Computed values

As measured, AuAl2 (Fm-3m) has a volume of 18.00 Å³/atom (diffraction).
Q: What does TM give for purple plague (AuAl₂)?
A: The volume is 17.9 Å³/atom.

Task: estimate the SevenNet-l3i5 (machine-learned potential) result for Sc2CoGaGe (C2/m).
Answer: volume 17.4 Å³/atom

Task: estimate the rVV10 result for C₁₈H₈N₄O₂ (C2/m) (at 4 GPa).
Answer: hole mass (harmonic mean over directions) 1.603 m_e

Task: estimate the PBEsol result for Co2 Hf3 Ni2 Si5 (Pmm2) (at 4 GPa).
Answer: density of states within about 0.4 eV of the Fermi level 0.586 states/eV per atom